| crystal | space group | functional | volume per atom [Å^3/atom] | expt. |
|---|---|---|---|---|
| triclinic Mg3ZnV16O36 | P1, No. 1 | r²SCAN+U | 11.5 | - |
| monoclinic Al4GeO8 | C2/m, No. 12 | HSE06 hybrid DFT | 9.9 | - |
| Sr3Si2As4 | C2/c | r²SCAN+rVV10 | 26.7 | volume = 26.78 Å³/atom (diffraction) |
| trigonal barium tetragermanate | P321, No. 150 | HSE06 hybrid DFT | 13.3 | BaGe4O9 (P3): volume = 13.17 Å³/atom (diffraction) |
| La16Bi15GaO48 | R3 | B3LYP | 20.1 | - |
| orthorhombic Sr2InN | Cmcm, No. 63 | r2SCAN meta-GGA | 26.1 | - |
| triclinic Y8NiAl7O24 | P-1, No. 2 | r²SCAN0 | 10.1 | - |
| BaPd(NO2)4·H2O | P21/c | r2SCAN meta-GGA | 12.9 | - |